formula; symmetry; system; theory; remark; result; experiment
Mg3CdO4 (magnesium cadmium oxide); #8; pressurized to 4 GPa; LDA; -; directionally averaged hole effective mass (harmonic mean) 2.142 mₑ; -
MgO (magnesium oxide); #136; -; r²SCAN; -; "directionally averaged hole effective mass (harmonic mean) 2.000 mₑ; m.p. 2320 K"; MgO (phase not stated): melting point = 2800 °C (fused magnesia grain)
MgGa2Se4; I-42m; -; PBEsol; -; directionally averaged hole effective mass (harmonic mean) 0.683 mₑ; -
Cd2SnSiO6; #146; -; PBE; doubtful; directionally averaged hole effective mass (harmonic mean) 2.381 mₑ; -
GaAlP2 (gallium aluminum phosphide); #8; -; r2SCAN+D3(BJ); -; directionally averaged hole effective mass (harmonic mean) 0.375 mₑ; -
Hf3ZrS4Se4; #156; -; PBE; -; directionally averaged hole effective mass (harmonic mean) 0.295 mₑ; -
NaBiO2 (sodium bismuth oxide); #15; under uniaxial strain of -1.5% in the [001] direction; PBE; -; "directionally averaged hole effective mass (harmonic mean) 0.683 mₑ; total energy per atom referenced to zero strain 1.433 meV/atom; uniaxial stress (+ tensile, − compressive) -1.789 GPa"; -
Sn3SiO8; #12; -; PBEsol; -; directionally averaged hole effective mass (harmonic mean) 1.481 mₑ; -
Pb2HfTiO6 (lead hafnium titanium oxide); #123; pressurized to 9 GPa; mBJ; -; directionally averaged hole effective mass (harmonic mean) 0.512 mₑ; -
GeSnO3; #87; pressurized to 0.5 GPa; PBEsol; -; directionally averaged hole effective mass (harmonic mean) 3.734 mₑ; -
Y2In3N5 (yttrium indium nitride); #139; -; PBEsol; -; directionally averaged hole effective mass (harmonic mean) 0.620 mₑ; -
ScInAlN3 (scandium indium aluminum nitride); #44; -; AM05; -; directionally averaged hole effective mass (harmonic mean) 0.502 mₑ; -
Ga3ScO6 (gallium scandium oxide); #155; -; r²SCAN; doubtful; directionally averaged hole effective mass (harmonic mean) 1.858 mₑ; -
BaSnBr4 (barium tin bromide); #129; at the lattice parameters of PbSnBr4; LDA; -; directionally averaged hole effective mass (harmonic mean) 0.938 mₑ; -
Al2SeS; #156; -; PBE+D3(BJ); -; directionally averaged hole effective mass (harmonic mean) 0.521 mₑ; -
zinc-blende ZnSe; -; under uniaxial strain of -1.2% in the [110] direction; GLLB-SC; -; directionally averaged hole effective mass (harmonic mean) 0.273 mₑ; unstrained ZnSe (zincblende, F-43m): hole mass = 0.6 m_e (300 K)
PbMgSeTe; #156; pressurized to 3 GPa; revTPSS; -; directionally averaged hole effective mass (harmonic mean) 0.432 mₑ; -
Cs4PtPdC4; P-3m1; -; mBJ; -; directionally averaged hole effective mass (harmonic mean) 0.541 mₑ; -
La2ScAlO6 (lanthanum scandium aluminum oxide); #123; -; r²SCAN; -; directionally averaged hole effective mass (harmonic mean) 0.767 mₑ; -
WS2 (tungsten sulfide); #194; under uniaxial strain of -1.5% in the [1-100] direction; PBE; -; directionally averaged hole effective mass (harmonic mean) 0.641 mₑ; WS2 (single layer, P63/mmc): hole mass = 0.4 m_e (monolayer, film, 110 K, ARPES)
NaInCl4; R-3m; -; RPBE; doubtful; directionally averaged hole effective mass (harmonic mean) 1.748 mₑ; -
cubic RbPbI3; Pm-3m; -; PBEsol; -; "directionally averaged hole effective mass (harmonic mean) 0.111 mₑ; Hill shear modulus 6.96 GPa; E_VRH 18.40 GPa; elastic stiffness coefficient c11 42.48 GPa; elastic stiffness coefficient c12 4.41 GPa"; -
InAl2Sb3 (indium aluminum antimonide); #156; -; PBEsol; -; directionally averaged hole effective mass (harmonic mean) 0.142 mₑ; -
CdPbSSe; #160; ε_biax = +0.5% in the (11-20) plane; PBEsol; -; "directionally averaged hole effective mass (harmonic mean) 0.416 mₑ; total energy per atom referenced to zero strain 0.278 meV/atom; average in-plane stress (tensile positive) 0.473 GPa"; -